Simulation summary

Calculations on orthorhombic CrCoB3 (Cmcm, no. 63) with r²SCAN yield a maximum atomic magnetic moment μ_max of 1.68 Bohr magnetons, a saturation magnetisation μ_0M_s of 0.00 T, a modulus of the electron spin polarization P(EF) of 0.00 % and an energy of the lowest non-ferromagnetic order relative to the ferromagnetic state of -34 meV per magnetic atom. Calculations on tetragonal PrMn2GeSi (I4mm, no. 107) with r²SCAN (remark: 4f moments left out) yield a maximum atomic magnetic moment μ_max of 3.58 Bohr magnetons, a saturation magnetisation μ_0M_s of 0.00 T, a modulus of the electron spin polarization P(EF) of 0.00 % and an energy of the lowest non-ferromagnetic order relative to the ferromagnetic state of -87 meV per magnetic atom. Calculations on tetragonal MgV4Ru5 (P4/mmm, no. 123) with r²SCAN (remark: the magnetic order is undecided) yield a maximum atomic magnetic moment μ_max of 0.59 Bohr magnetons, a saturation magnetisation μ_0M_s of 0.12 T, a modulus of the electron spin polarization P(EF) of 57 % and an energy of the lowest non-ferromagnetic order relative to the ferromagnetic state of 0.0 meV per magnetic atom. With r²SCAN, we obtain for 6H-perovskite Ba3MgRu2O9 a maximum atomic magnetic moment μ_max of 1.40 Bohr magnetons, a saturation magnetisation μ_0M_s of 0.00 T and an energy of the lowest non-ferromagnetic order relative to the ferromagnetic state of -94 meV per magnetic atom. With r²SCAN, we obtain for cubic AgAlCr4Se8 (F-43m, no. 216) a maximum atomic magnetic moment μ_max of 2.93 Bohr magnetons, a saturation magnetisation μ_0M_s of 0.46 T and an energy of the lowest non-ferromagnetic order relative to the ferromagnetic state of 2 meV per magnetic atom. Calculations on Ca3Mo2O7 (Cmc21) with r²SCAN yield a maximum atomic magnetic moment μ_max of 0.87 Bohr magnetons, a saturation magnetisation μ_0M_s of 0.00 T and an energy of the lowest non-ferromagnetic order relative to the ferromagnetic state of -117 meV per magnetic atom. Calculations on orthorhombic Mn3Pd5 (Cmmm, no. 65) with r²SCAN yield a maximum atomic magnetic moment μ_max of 4.17 Bohr magnetons, a saturation magnetisation μ_0M_s of 0.42 T, a modulus of the electron spin polarization P(EF) of 4 % and an energy of the lowest non-ferromagnetic order relative to the ferromagnetic state of -82 meV per magnetic atom. In the lab, Mn3Pd5 (Cmmm) shows an ordered moment of 3.4 μB (orthorhombic, powder, for Mn, other of two inequivalent Mn sites, neutron diffraction). With PBE0, we obtain for monoclinic K8Li8Pb7RhF48 (C2, no. 5) (remark: the magnetic order is undecided) a maximum atomic magnetic moment μ_max of 0.62 Bohr magnetons and a saturation magnetisation μ_0M_s of 0.01 T. Calculations on CoTa2O6 (P42/mnm) with r²SCAN yield a maximum atomic magnetic moment μ_max of 2.57 Bohr magnetons, a saturation magnetisation μ_0M_s of 0.00 T and an energy of the lowest non-ferromagnetic order relative to the ferromagnetic state of -4 meV per magnetic atom. Calculations on monoclinic CrPSe3 (C2/m, no. 12) with r²SCAN+rVV10 (remark: the magnetic order is undecided) yield a maximum atomic magnetic moment μ_max of 2.87 Bohr magnetons and a saturation magnetisation μ_0M_s of 0.32 T. Experimentally, CrPSe3 (C2/m) has an ordered moment of 3.2 μB (for Cr, 25 K, neutron powder diffraction). Calculations on orthorhombic TiAu3 (Pmmn, no. 59) with r²SCAN yield a maximum atomic magnetic moment μ_max of 0.56 Bohr magnetons, a saturation magnetisation μ_0M_s of 0.00 T, a modulus of the electron spin polarization P(EF) of 0.00 % and an energy of the lowest non-ferromagnetic order relative to the ferromagnetic state of -24 meV per magnetic atom. Calculations on Ba2ScO4 (I4/mmm) with r²SCAN yield a maximum atomic magnetic moment μ_max of 0.29 Bohr magnetons, a saturation magnetisation μ_0M_s of 0.10 T, a modulus of the electron spin polarization P(EF) of 100 % and an energy of the lowest non-ferromagnetic order relative to the ferromagnetic state of 5 meV per magnetic atom. With r²SCAN, we obtain for FeCo14Ge (P4/mmm) a maximum atomic magnetic moment μ_max of 2.96 Bohr magnetons, a saturation magnetisation μ_0M_s of 1.82 T, a modulus of the electron spin polarization P(EF) of 60 % and an energy of the lowest non-ferromagnetic order relative to the ferromagnetic state of 85 meV per magnetic atom. With r²SCAN, we obtain for cubic Fe13Si3 (Pm-3m, no. 221) a maximum atomic magnetic moment μ_max of 2.85 Bohr magnetons, a saturation magnetisation μ_0M_s of 2.00 T, a modulus of the electron spin polarization P(EF) of 51 % and an energy of the lowest non-ferromagnetic order relative to the ferromagnetic state of 95 meV per magnetic atom. With r²SCAN, we obtain for tetragonal Co2Al3 (I4/mmm, no. 139) (remark: the magnetic order is undecided) a maximum atomic magnetic moment μ_max of 0.85 Bohr magnetons, a saturation magnetisation μ_0M_s of 0.00 T, a modulus of the electron spin polarization P(EF) of 0.00 % and an energy of the lowest non-ferromagnetic order relative to the ferromagnetic state of 0.0 meV per magnetic atom. With r²SCAN, we obtain for Ba2In (Pnma) (remark: the magnetic order is undecided) a maximum atomic magnetic moment μ_max of 0.14 Bohr magnetons, a saturation magnetisation μ_0M_s of 0.04 T and a modulus of the electron spin polarization P(EF) of 17 %.